First-principles data

When wurtzite magnesium oxide (P63mc) is calculated with PBEsol, the minimum optical phonon frequency ω_min at the Γ point (imaginary modes negative) is 191.9 1/cm.
We ran revPBE on InVP2Cl2 (P-6m2) and found that its calculated energy gap is 0.00 eV.
We ran PBE on Ru3Rh2 (C2/m) (+6.75% shear strain between [001] and [010]) and found that its average nearest-neighbor distance is 2.607 angstrom, its shortest bond length from Ru to its first coordination sphere is 2.585 angstrom and its maximum first-shell Ru–neighbour separation r_max is 2.851 angstrom.
We ran LDA on CoPdNi6 (P4/mmm) and found that its net magnetization is 0.72 μ_B/atom.
We ran PBEsol on MgZn3O4 (P3m1) (+1.5% uniaxial strain along [0001]) and found that its mean atomic volume is 11.9 Å^3/atom.
We ran PBEsol on CaCdAsCl (P-6m2) and found that its mean atomic volume is 27.9 Å^3/atom.
When WSSe (P-3m1) (uniaxially strained by +2.4% along [1-100]) is calculated with GFN1-xTB (tight binding), the mean atomic volume is 18.3 Å^3/atom.
We ran PBE on a freestanding sheet of niobium dioxide (+1.6% uniaxial strain along the shortest lattice vector) and found that its calculated energy gap is 0.00 eV.
When WMoO6 (P21/m) (-0.5% biaxial strain in the (001) plane) is calculated with PBEsol, the ΔE vs. the undeformed cell is 0.626 meV/atom and the average of the two in-plane principal stresses (tension taken as positive) is -1.171 GPa.
We ran PBE on Sn3S4Se2 (P-3m1) and found that its calculated energy gap is 0.76 eV.
When SnPbSi2O8 (Pmmm) is calculated with PBEsol, the E_form is -1.89 eV per atom.
Experiment gives Ta2O5 (Pmmm) a volume of 12.73 Å³/atom (diffraction). When Ta2O5 (Pmmn) is calculated with MACE-MPA-0 (machine-learned potential) (remark: doubtful), the mean atomic volume is 14.2 Å^3/atom.
We ran PET-OMAD-S (machine-learned potential) on Si2GeSn (P3m1) and found that its mean atomic volume is 24.0 Å^3/atom.
When Hf2CN (C2/m) (ordered, space group R-3m) is calculated with SevenNet-l3i5 (machine-learned potential), the energy relative to the C2/m ordering is -16.81 meV/atom.
When a sheet of Hf2VSe6 (-2.4% biaxial strain in its plane) is calculated with MACE-MPA-0 (machine-learned potential), the ΔE vs. the undeformed cell is 9.876 meV/atom and the mean in-plane stress (σxx + σyy)/2 (negative in compression) is -1.801 N/m.
Experimentally, RbI (Fm-3m) has a volume of 49.21 Å³/atom (diffraction). We ran RPBE on CsCl-type RbI (Pm-3m) and found that its mean atomic volume is 50.7 Å^3/atom.